Computed values

Q: What does DFT (r2SCAN) give for Cu<sub>2</sub>MgS<sub>2</sub> [P-3m1, #164]?
A: The mean Bader charge (Cu) is 0.47 e, the mean Bader charge (Mg) is 1.71 e and the mean Bader charge (S) is -1.32 e.

Experimentally, Mn(OH)2 (P-3m1) has a bulk modulus of 41 GPa (powder, neutron diffraction under pressure).
Task: estimate the r²SCAN+U+rVV10 result for pyrochroite Mn(OH)<sub>2</sub>.
Answer: bulk modulus 58 GPa

Task: estimate the DFT (r2SCAN) result for Y<sub>2</sub>NiAlSi [Imm2, #44].
Answer: magnetisation 0.048 T and spin polarisation at Fermi level 48 %

Task: estimate the r²SCAN+rVV10 shifted to the HSE06 gap result for NaCuI<sub>2</sub>Br<sub>6</sub> [P-1, #2].
Answer: calculated onset above band gap 0.09 eV, onset of direct absorption at 10 per μm 0.82 eV, direct absorption at 589 nm 16 per μm and efficiency of an ideal solar cell 0.5 μm thick by direct absorption 13.1 %

Q: What does DFT (r2SCAN) give for Pd<sub>6</sub>Ag<sub>2</sub>Sn [C2/m, #12] (remark: elastically unstable)?
A: The density is 11.2 g/cm³.

Task: estimate the hybrid DFT (HSE06) result for Rb<sub>2</sub>KF<sub>6</sub> [Pm, #6].
Answer: calculated band gap 3.93 eV

Task: estimate the r²SCAN+U result for Hg<sub>3</sub>CrO<sub>5</sub> [Pca2<sub>1</sub>, #29].
Answer: nearest neighbours (Cr–O) 1.61 Å and nearest neighbours (Hg–O) 2.05 Å

Task: estimate the DFT (r2SCAN) result for Ni3GeSe5 [P2/m].
Answer: volume 17.8 Å³ per atom